DFT results

| crystal | space group | case | method | remark | result |
|---|---|---|---|---|---|
| Th2Te | P4/nmm | - | r²SCAN+rVV10 | - | E_f -0.67 eV per atom |
| MgNiTc2O6 | R3 | - | r²SCAN+U | - | net magnetic moment μ 0.20 μ_B/atom |
| LiLuTe2 | R-3m | - | r²SCAN+rVV10 | - | E_f -1.46 eV per atom |
| ZrW8Al | R-3m | spin polarisation off | GGA-PBE | - | E_f 0.03 eV per atom |
| quadruple perovskite CaCu3Mn4O12 | - | pH: 14, window: potential | a Pourbaix diagram (r²SCAN, with tabulated energies of ions and oxides) | - | highest energy above the Pourbaix hull at pH 14 for potentials from 0.8 to 1.4 V 0.06 eV per atom; peak proportion of atoms other than oxygen and hydrogen passing into solution or the gas phase in the 0.8 to 1.4 V window at pH 14 100 %; PBR based on oxygen-containing solid products at the largest decomposition driving force (pH 14, 0.8 to 1.4 V) 0.0 |
| Sr2Hf2Ta2O11 | P21/m | - | HSE | - | computed smallest direct band-gap energy E_g,dir 5.26 eV; bandgap calculated with spin–orbit coupling (SOC) 4.97 eV; theoretical density 8.27 g/cm³; decomposition energy (negative if stable) 35 meV per atom |
| Ba2PbFeO6 | P4mm | - | r²SCAN | - | net magnetic moment μ 0.00 μ_B/atom |
| BiI3-type erbium iodide | - | - | r²SCAN+rVV10 | 4f moments left out | net magnetic moment μ 0.00 μ_B/atom |